First-principles data

Task: estimate the DFT-PBEsol result for Co3GaSnS2 in R-3m, no. 166.
Answer: unit-cell parameter a 5.199 angstrom, length of lattice vector c 12.76 angstrom, calculated density 7.163 g/cm3 and mean NN distance 2.256 angstrom

Task: estimate the DFT-PBE result for Hf2Si3C5 in R3m, no. 160 ((0001) in-plane biaxial strain of +3%, no out-of-plane cell relaxation).
Answer: mean NN distance 1.976 angstrom, shortest C nearest-neighbour distance 1.871 angstrom and longest C bond length in the first coordination shell 2.130 angstrom

Q: What does LDA (VWN) give for NiMn in P4/mmm, no. 123 (constrained to the IrMn lattice)?
A: The magnetization M is 2.02 Bohr magnetons per atom.

Task: estimate the PET-OMAD-S (machine-learned potential) result for rhombohedral Sb in R-3m, no. 166 (uniaxial strain ε = +2% along [11-20]) (remark: without LO-TO splitting).
Answer: highest Γ-point phonon frequency 133 1/cm
In the lab, unstrained Sb (R-3m) shows a highest zone-centre phonon of 155.8 cm⁻¹ (single crystal, 7 K, femtosecond pump-probe reflectivity).

Q: What does PBE+D3(BJ) give for ordered PtS0.5Se1.5 in P1, no. 1?
A: The average DOS within approximately ±0.4 eV of the Fermi level is 0.215 states/eV per atom and the energy per atom referenced to the Pm atomic arrangement is 0.543 meV/atom.

Q: What does DFT (LDA) give for Sc4C3 in R-3m?
A: The lowest zone-center optical phonon frequency (negative if imaginary) is 99.85 1/cm.

Task: estimate the DFT-PBEsol result for Sr2FeBiO6 in P4/mmm.
Answer: ΔHf -1.89 eV/atom

Task: estimate the DFT-PBE result for Ni2Cu2InGa in P-6m2.
Answer: ΔHf -0.04 eV/atom

Q: What does HSE06@PBE give for Hf2GeSiO8 in Cmm2, no. 35?
A: The calculated minimum vertical band gap is 4.693 eV.

Q: What does DFT (r2SCAN) give for wurtzite InP in P63mc, no. 186?
A: The bulk modulus is 68 GPa.
In experiments on InP (F-43m), the bulk modulus is 71 GPa (from measured elastic constants).

Q: What does LAK give for Ba3In2O3Se3 in Imm2, no. 44?
A: The directionally averaged hole effective mass (harmonic mean) is 0.678 m₀.

Task: estimate the DFT-PBE result for MoTaTe4 in P-6m2.
Answer: DOS at EF 0.567 states/eV per atom

Task: estimate the DFT-PBE result for GeSc2SeTe3 in Imm2, no. 44 (uniaxial strain ε = +0.8% along [010]).
Answer: E_strain 0.630 meV/atom and uniaxial stress σ (positive in tension) 0.874 GPa

Task: estimate the PBE+D3(BJ) result for WZrS4 in P-6m2.
Answer: C44 9.27 GPa

Q: What does SevenNet-0 (machine-learned potential) give for ordered W0.75Mo0.25O3 in P4/mmm, no. 123 (-1.2% isotropic strain within the (110) plane)?
A: The cell volume per atom is 14.2 Å³/atom.

Q: What does DFT-PBE give for Lu3ScS4 in Pm-3m, no. 221 (remark: doubtful)?
A: The average DOS within approximately ±0.2 eV of the Fermi level is 0.433 states/eV per atom.

Task: estimate the PET-OMAD-S (machine-learned potential) result for WReO6 in P4/mmm, no. 123 (remark: without LO-TO splitting).
Answer: highest Γ-point phonon frequency 982 1/cm

Task: estimate the DFT (LDA) result for BaCaTi2O6 in P4/mmm, no. 123 (+1.2% isotropic strain within the (110) plane).
Answer: unit-cell parameter a 3.888 angstrom, length of lattice vector c 7.833 angstrom, calculated density 5.176 g/cm3, mean NN distance 2.089 angstrom, shortest Ba nearest-neighbour distance 2.722 angstrom and longest Ba bond length in the first coordination shell 2.839 angstrom

Q: What does MACE-MPA-0 (machine-learned potential) give for CrNbO4 in Cmmm, no. 65?
A: The bulk modulus is 210 GPa.
Experimentally, CrNbO4 (alloy, P42/mnm) has a bulk modulus of 180 GPa.

Q: What does SevenNet-l3i5 (machine-learned potential) give for La3TaO7 in Cmmm, no. 65?
A: The cell volume per atom is 15.6 Å³/atom.

Q: What does DFT-PBEsol give for LaSrAlTiO6 in F-43m, no. 216 (remark: doubtful)?
A: The conduction-band effective mass is 1.13 m₀.

Q: What does DFT-PBEsol give for NbRuCoAl in P4mm, no. 99 (uniaxial strain ε = -1% along [001])?
A: The average DOS within approximately ±0.2 eV of the Fermi level is 0.688 states/eV per atom, the mean Fermi speed is 2.976 10⁵ m/s, the E_strain is 1.226 meV/atom and the uniaxial stress σ (positive in tension) is -2.938 GPa.

Task: estimate the GFN1-xTB (tight binding) result for HfSi5N8 in I-4, no. 82 (remark: doubtful: the cell is unstable against strain in DFT).
Answer: bulk modulus 189 GPa

Q: What does DFT-PBE give for ZrRu6Ge3Si3 in P-6m2, no. 187?
A: The cell volume per atom is 15.2 Å³/atom.

Task: estimate the DFT-PBE result for ScCu2AlO4 in P-3m1 (remark: doubtful).
Answer: directionally averaged hole effective mass (harmonic mean) 1.422 m₀

Task: estimate the DFT (LDA) result for BaPb3 in R-3m (+2% uniaxial strain along [0001]).
Answer: unit-cell parameter a 7.149 angstrom, length of lattice vector c 25.69 angstrom, calculated density 9.973 g/cm3, mean NN distance 3.343 angstrom, shortest Ba nearest-neighbour distance 3.575 angstrom and longest Ba bond length in the first coordination shell 3.647 angstrom
Measurements on unstrained BaPb3 (Mg3In type, R-3m) find a density of 9.62 g/cm³ (single crystal, X-ray density, single-crystal X-ray diffraction). Measurements on unstrained BaPb3 (hR9, R-3m) find a = 7.287, c = 25.77 Å.

Task: estimate the DFT-PBEsol result for Heusler FeCo2In ((001) in-plane biaxial strain of +3%, no out-of-plane cell relaxation).
Answer: mean Fermi speed 4.861 10⁵ m/s, maximum site-projected spin moment 2.839 Bohr magnetons, E_strain 25.71 meV/atom and average of the two in-plane principal stresses (tension taken as positive) 10.08 GPa

Q: What does DFT-PBEsol give for TiOsTe in F-43m?
A: The calculated density is 10.74 g/cm3, the mean NN distance is 2.638 angstrom, the unit-cell parameter a is 6.093 angstrom and the mean bond length between the Os site and its 8 nearest neighbours is 2.638 angstrom.

Q: What does DFT (r2SCAN) give for In2AlP2As in I-4m2, no. 119?
A: The Hill-averaged shear modulus GH is 36.63 GPa, the E_Hill is 93.98 GPa, the C11 is 131.0 GPa, the C12 is 32.03 GPa and the C13 is 55.43 GPa.

Task: estimate the DFT-PBE result for BaAl2SnO6 in P4/mmm.
Answer: cell volume per atom 11.1 Å³/atom

Q: What does PET-MAD-S 1.6 (machine-learned potential) give for Cs2Ag2TiTe4 in P42/mcm, no. 132?
A: The C44 is 11.21 GPa, the VRH Poisson's ratio is 0.283, the longitudinal sound speed in the polycrystalline material is 2.530 km/s, the transverse sound velocity vt of the polycrystalline aggregate is 1.391 km/s and the elastic-constant Debye temperature TD is 140.0 K.

Task: estimate the rigid-ion Morse (force field) result for TiSi2O6 in C2, no. 5 (-0.75% isotropic strain within the (001) plane).
Answer: E_strain 0.338 meV/atom and average of the two in-plane principal stresses (tension taken as positive) -0.519 GPa